Simulation summary

[HSE06@PBE] InGaAlP3 (Imm2, orthorhombic): calculated minimum vertical band gap = 2.150 eV
[GGA-PBE] Sr4CuCoN4(100) surface (C2/m, monoclinic), 18.6-Å-thick slab (remark: doubtful: the gap is so narrow that the bands may be crossed or inverted): calculated minimum vertical band gap = 0.171 eV
[GGA-PBEsol] Sn2GeSi (R3m), (11-20) surface, 4.3 Å film, hydrogen-capped: calculated minimum vertical band gap = 1.900 eV
[PBE0@PBE] Cd4HgTe5 (I-4), (100) surface, 10.3 Å film: calculated minimum vertical band gap = 2.375 eV [observed: bulk Cd4HgTe5 (alloy, F-43m): band gap 1.05 eV (300 K, optical transmission)]
[HSE06@PBE] ordered In0.5Ga0.5P(11-20) surface (P3m1, trigonal), 4.0-Å-thick slab: calculated minimum vertical band gap = 2.705 eV [observed: bulk In0.5Ga0.5P (alloy, F-43m): band gap 1.9 eV (298 K, direct, random alloy (disordered Ga/In))]
[HSE06@PBE] Sn4SSe2Te (Pm), sheet, 2 layers: calculated minimum vertical band gap = 0.841 eV
[HSE06@PBE] low cristobalite (SiO2), (001) surface plane, 7.1-Å-thick slab: calculated minimum vertical band gap = 5.373 eV [observed: bulk SiO2 (P42/mnm): optical gap 8.75 eV (single crystal, 290 K, optical absorption threshold)]
[SCAN] BN (P-6m2, hexagonal), two-dimensional crystal, 1-layer-thick film: calculated minimum vertical band gap = 5.254 eV [observed: BN (hexagonal (h-BN), P63/mmc): smallest direct gap 6.45 eV (film, doped, 300 K, photocurrent excitation spectroscopy)]